Computed values

In experiments on GaAgO2 (Pna21), the volume is 13.59 Å³/atom (293 K, diffraction).
Task: estimate the HSE06 result for α-GaAgO2 (R-3m).
Answer: volume 12 Å³/atom

Q: What does LDA give for InCu2Ta (Fm-3m)?
A: The density of states within about 0.2 eV of the Fermi level is 0.498 states/eV per atom and the mean Fermi velocity is 3.530 10⁵ m/s.

Q: What does TM give for CdSiN2 (I-4m2) (on the lattice of CdCN2)?
A: The density of states within about 0.2 eV of the Fermi level is 0.086 states/eV per atom.

Task: estimate the rVV10 result for As2SSe2 (R-3m) (+3% biaxial strain in the (0001) plane, other dimensions held).
Answer: energy relative to the unstrained cell 16.78 meV/atom and mean in-plane stress, positive in tension 3.665 GPa